[r2SCANh] KHI2 (space group Pmn2_1): low-frequency dielectric constant = 6.3
[r2SCAN] cubic Laves phase ZrMo2: current spin polarization P (majority minus minority) = 0.00 %, smallest principal plasma frequency = 5.09 eV, maximum directional plasma frequency ω_p,max = 5.09 eV, ρλ product = 12.0 10⁻¹⁶ Ω m², best-axis resistivity scaling figure of merit ρ_0 × λ = 12.0 10⁻¹⁶ Ω m², resistivity times electron mean free path along the axis where the product is largest = 12.0 10⁻¹⁶ Ω m²
[r2SCAN] orthorhombic perovskite NaSbO3 (121) surface: surface energy per unit area = 1.41 J m⁻²
[r2SCAN] Ti3Be2Ge2 (space group Immm): mass density = 5.25 g/cm3, energy relative to competing phases = 40 meV/atom, cohesive energy = 4.73 eV per atom, DOS at the Fermi level = 0.51 per eV per atom
[HSE06] AgInGa2As2S2 (space group Pmm2): theoretical lowest direct bandgap = 0.93 eV, theoretical E_g^SOC = 0.91 eV, mass density = 5.02 g/cm3, energy relative to competing phases = 31 meV/atom
[r2SCAN] CaYCu2O4 (space group I4/mmm): heat of formation = -2.17 eV per atom
[r2SCAN] CaCuB3As (001) surface (space group I4/mmm): work function Φ = 3.98 eV
[r2SCAN+rVV10] LiGaGe2Si5As2 (space group P31m): mass density = 3.64 g/cm3, energy relative to competing phases = 37 meV/atom, cohesive energy = 4.07 eV per atom
[r2SCAN] Ca2LuO2N (space group I4/mmm): heat of formation = -2.79 eV per atom
[r2SCAN] YTh2H6 (space group I4/mmm): theoretical band gap E_g = 0.00 eV
[r2SCAN+rVV10] LaRu3C (space group Pm-3m): atomic volume = 14.8 Å³/atom
[r2SCAN+rVV10] (Se6)(Te3Se3) (space group R3), (41-50)-oriented surface: surface energy per unit area = 0.29 J m⁻²
[vdW-DF-cx] NbSe2 (space group P6_3/mmc): atomic volume = 20.9 Å³/atom [lab value: volume 21.44 Å³/atom (diffraction)]
[r2SCAN] Na3LiBe2F8 (space group P2_1/c): theoretical band gap E_g = 8.17 eV
[r2SCAN+U] Cu2Ti3O8 (space group C2/m): mass density = 4.65 g/cm3, energy relative to competing phases = 85 meV/atom
[r2SCAN] MnCoAs (space group F-43m): heat of formation = -0.25 eV per atom
[HSE06] MgSnVO3F3 (space group P21): theoretical band gap E_g = 2.89 eV
[r2SCAN] Y4GaSe3 (010) surface (space group Cmcm): work function Φ = 2.74 eV
[Boltzmann equation in r2SCAN] LaMg2NbN4 (space group P3_121), temperature: 300: direction-averaged lattice contribution to the thermal conductivity at 300 K from Boltzmann transport theory at the r2SCAN level = 2.61 W/m·K, minimum over directions of the lattice thermal conductivity κ_l at 300 K from r2SCAN Boltzmann transport = 2.45 W/m·K, κ_ph anisotropy ratio (max/min, 300 K, r2SCAN-BTE) = 1.20, r2SCAN average phonon linewidth-to-frequency ratio at 300 K = 2.5 %, coherence fraction κ_C/(κ_P + κ_C) at 300 K from r2SCAN BTE calculations = 19.98 %
[HSE06] ScGa3HO5 (space group C2/m): theoretical lowest direct bandgap = 4.41 eV, mass density = 4.06 g/cm3, energy relative to competing phases = 38 meV/atom
[Boltzmann equation in r2SCAN] NdGd3Ge4O14 (space group R-3m), temperature: 300 (remark: without scattering by spins): average lattice thermal conductivity at 300 K (r2SCAN) = 4.4 W/m·K, minimum over directions of the lattice thermal conductivity κ_l at 300 K from r2SCAN Boltzmann transport = 4.24 W/m·K, κ_ph anisotropy ratio (max/min, 300 K, r2SCAN-BTE) = 1.12
[HSE06] GeTe2 (space group I-42d): theoretical band gap E_g = 0.79 eV [lab value: GeTe2 (phase not stated): optical gap 0.84 eV (film, annealed at 60 °C, partly crystallised, Tauc plot)]
[r2SCAN] Li2AuTaTe4 (space group Pma2): r2SCAN-BTE κ_l ∥ a at 300 K = 1.13 W/m·K, lattice contribution to the thermal conductivity along b at 300 K (Boltzmann transport, r2SCAN meta-GGA) = 0.87 W/m·K, κ_ph ∥ c (300 K, BTE, r2SCAN) = 0.81 W/m·K, phonon mean free path at 50% cumulative lattice thermal conductivity at 300 K (BTE, r2SCAN) = 72.8 nm, lattice contribution to the thermal conductivity at 300 K (directional average, single isotope per element, r2SCAN + BTE) = 0.94 W/m·K, 4-phonon to total scattering rate ratio τ_4ph⁻¹/τ_tot⁻¹ for heat-carrying modes at 300 K (r2SCAN) = 32 %
[r2SCAN] Zr3RuOs2 (space group P-3m1): resistivity ρ at 300 K = 4.8 μΩ-cm